Q: What does DFT-PBEsol give for PtCo₂ [Fd-3m, #227] (noncoplanar tetrahedral spin state)?
A: The density of states within about 0.2 eV of the Fermi energy is 2.345 states/eV per atom and the maximum site-projected spin moment is 1.206 μB.

Task: estimate the DFT (LDA) result for Ru₃Ni₂Cu [P4mm, #99] (-2.25% (001) biaxial strain, out-of-plane dimension fixed).
Answer: density of states within about 0.2 eV of the Fermi energy 1.192 states/eV per atom

Task: estimate the vdW-DF-C09 result for TiWAl₆ [C2/m, #12].
Answer: density of states within about 0.2 eV of the Fermi energy 0.231 states/eV per atom

Task: estimate the DFT-PBEsol result for PtNiCu₂Al₆ [P3m1, #156] (-0.5% biaxial strain parallel to (0001)).
Answer: density of states within about 0.2 eV of the Fermi energy 0.196 states/eV per atom, energy relative to the unstrained structure 0.709 meV atom⁻¹ and average in-plane normal stress (+ tensile, − compressive) -1.438 GPa

Task: estimate the BEEF-vdW result for PbSnCdSe3 [I4mm] (on the lattice of PbSnZnSe3).
Answer: density of states within about 0.2 eV of the Fermi energy 0.070 states/eV per atom

Task: estimate the mBEEF result for IrPtNiGa [P4/nmm, #129].
Answer: density of states within about 0.2 eV of the Fermi energy 0.706 states/eV per atom, spin polarization around the Fermi energy -45.76 % and maximum site-projected spin moment 0.979 μB

Task: estimate the DFT-PBEsol result for Hf2IrSi2 [C2/m] (at 6 GPa).
Answer: density of states within about 0.2 eV of the Fermi energy 0.459 states/eV per atom

Q: What does DFT (r2SCAN) give for TaNiGa [P-62m, #189]?
A: The density of states within about 0.2 eV of the Fermi energy is 0.410 states/eV per atom.

Q: What does PBEsol+SOC give for Co4PdPt3 [P-6m2]?
A: The density of states within about 0.2 eV of the Fermi energy is 1.001 states/eV per atom, the maximum site-projected spin moment is 1.890 μB and the largest single-atom μ_orb (magnitude) is 0.079 μB.

Task: estimate the DFT-PBEsol result for ScHf₂TiC₄ [P2/m, #10].
Answer: density of states within about 0.2 eV of the Fermi energy 0.275 states/eV per atom

Task: estimate the TPSS result for RuNiCu [Imm2, #44] ([010] axis strained uniaxially by +1.6%).
Answer: density of states within about 0.2 eV of the Fermi energy 1.505 states/eV per atom and average vF 2.054 10⁵ m/s

Q: What does hybrid DFT (HSE06) give for Pd₄InSn₂Sb [I4/mmm, #139] (remark: doubtful)?
A: The density of states within about 0.2 eV of the Fermi energy is 0.472 states/eV per atom.

Q: What does HSE06+D3(BJ) give for In₄S₃Se₂Te [Cm, #8]?
A: The density of states within about 0.2 eV of the Fermi energy is 0.086 states/eV per atom.

Q: What does hybrid DFT (HSE06) give for Sn₃Ge₂Si₃ [P3m1, #156]?
A: The density of states within about 0.2 eV of the Fermi energy is 0.112 states/eV per atom.

Q: What does AM05 give for Au₄Si [I4/m, #87]?
A: The density of states within about 0.2 eV of the Fermi energy is 0.294 states/eV per atom.

Q: What does DFT-PBEsol give for Pd₄CuIn [F-43m, #216]?
A: The density of states within about 0.2 eV of the Fermi energy is 0.611 states/eV per atom.

Q: What does PBEsol+SOC give for TiInF₆ [R-3, #148]?
A: The density of states within about 0.2 eV of the Fermi energy is 0.704 states/eV per atom, the maximum site-projected spin moment is 0.799 μB and the largest single-atom μ_orb (magnitude) is 0.069 μB.

Task: estimate the DFT (LDA) result for MnGe [P213] (-1.5% uniaxial strain along [001]).
Answer: density of states within about 0.2 eV of the Fermi energy 0.498 states/eV per atom, spin polarization around the Fermi energy -8.85 % and maximum site-projected spin moment 2.218 μB
Experimentally, unstrained MnGe (B20, P213) has an ordered moment of 1.81 μB (for Mn, neutron powder diffraction).

Task: estimate the HISS result for Pd2CuGa [P4/mmm] (+1.6% biaxial strain in the (001) plane).
Answer: density of states within about 0.2 eV of the Fermi energy 0.161 states/eV per atom, average vF 8.287 10⁵ m/s, energy relative to the unstrained structure 3.973 meV atom⁻¹ and average in-plane normal stress (+ tensile, − compressive) 2.329 GPa

Task: estimate the vdW-DF2 result for Rb₂AuTlF₆ [Fm-3m, #225] (in the Rb₂AgTlF₆ lattice).
Answer: density of states within about 0.2 eV of the Fermi energy 0.247 states/eV per atom

Task: estimate the hybrid DFT (HSE06) result for SnAu₂SbBi₂ [Cm, #8] (remark: doubtful: it relaxed to a cell whose proportions differ from the given one's by over 8%).
Answer: density of states within about 0.2 eV of the Fermi energy 0.286 states/eV per atom

Q: What does DFT-PBEsol give for ZnPd₂In [P4/mmm, #123]?
A: The density of states within about 0.2 eV of the Fermi energy is 0.414 states/eV per atom, the average vF is 7.028 10⁵ m/s, the G_VRH is 36.10 GPa, the VRH-averaged elastic modulus E is 100.3 GPa, the energy per atom referenced to the Fm-3m structure is -5.04 meV atom⁻¹ and the Poisson's ratio νH in the Hill approximation is 0.390.

Q: What does hybrid DFT (HSE06) give for LaCoSn₆ [P4/mmm, #123] (1.5 GPa)?
A: The density of states within about 0.2 eV of the Fermi energy is 0.560 states/eV per atom.

Q: What does DFT-PBEsol give for FeGe₄S₂Te₃ [Cm, #8]?
A: The density of states within about 0.2 eV of the Fermi energy is 0.426 states/eV per atom, the spin polarization around the Fermi energy is -33.19 % and the maximum site-projected spin moment is 2.755 μB.

Task: estimate the rev-vdW-DF2 result for MnS₂ [R-3m, #166].
Answer: density of states within about 0.2 eV of the Fermi energy 0.492 states/eV per atom, spin polarization around the Fermi energy -16.78 % and maximum site-projected spin moment 2.737 μB
Experimentally, MnS2 (pyrite, Pa-3) has an ordered moment of 5 μB (for Mn).

Q: What does OFR2 give for Ti₃CoPt₂Si₃ [P3m1, #156] (-1% biaxial strain parallel to (0001))?
A: The density of states within about 0.2 eV of the Fermi energy is 0.522 states/eV per atom.

Task: estimate the HISS result for Sc₅PdGe₄ [P4/mmm, #123] (remark: doubtful: the average over energy may be far from the value at the Fermi level itself, and can even change the other way).
Answer: density of states within about 0.2 eV of the Fermi energy 0.514 states/eV per atom

Q: What does MGGAC give for In2CO [R-3m]?
A: The density of states within about 0.2 eV of the Fermi energy is 0.089 states/eV per atom.

Q: What does mBEEF give for Ti₃Ge [Pm-3n, #223]?
A: The density of states within about 0.2 eV of the Fermi energy is 1.429 states/eV per atom.

Task: estimate the DFT-PBEsol result for RuCu3Ga5 [I-4m2] (at 20 GPa) (remark: doubtful).
Answer: density of states within about 0.2 eV of the Fermi energy 0.383 states/eV per atom

Task: estimate the OFR2 result for In2CuSb [Amm2] (remark: doubtful).
Answer: density of states within about 0.2 eV of the Fermi energy 0.315 states/eV per atom

Task: estimate the DFT-PBEsol result for Rb₂KRuF₆ [Fm-3m, #225] (remark: doubtful: the average over energy may be far from the value at the Fermi level itself, and can even change the other way).
Answer: density of states within about 0.2 eV of the Fermi energy 0.806 states/eV per atom